Calculated properties

- EuRh3B2 (P6/mmm): DFT-r2SCAN volume 13.3 Å³ per atom; vs experiment: volume = 13.03 Å³/atom (diffraction)
- UTeBr₃ (#13): r²SCAN+rVV10 volume 35.3 Å³ per atom
- U₃CaRb₄S₁₂ (#229): r²SCAN+rVV10 volume 27.8 Å³ per atom
- C₂₆H₂₄Cl₂CoN₄O₈ (#2): r²SCAN+rVV10 volume 10.2 Å³ per atom
- InAuCuPd (#216): DFT-r2SCAN volume 16.1 Å³ per atom
- RuLaCa₂Sr (#123): DFT-r2SCAN volume 36.5 Å³ per atom
- NpLiSeS (#160): DFT-r2SCAN volume 23.2 Å³ per atom
- Zr₃SiC (#63): DFT-r2SCAN volume 17.3 Å³ per atom